| formula | space group | case | theory | result | experimental value |
|---|---|---|---|---|---|
| MgTe | F-43m | -1% biaxial strain in the (111) plane | PET-OMAD-S (machine-learned potential) | volume 33.0 Å³ per atom | unstrained MgTe (P63mc): volume = 33.00 Å³/atom (diffraction) |
| α-lithium oxide | - | +4.5% [111] uniaxial strain, lateral dimensions fixed | r2SCAN meta-GGA | electron effective mass 0.53 electron masses | - |
| Au3Ag2In | P-6m2 | +2.25% shear strain between [11-20] and [0001] | DFT-LDA | density of states within about 0.2 eV of the Fermi level 0.285 states/eV per atom | - |
| tetragonal LiIn₃As₂Te₂ | P4̄m2, #115 | - | HSE06 hybrid DFT | calculated band gap 1.14 eV | - |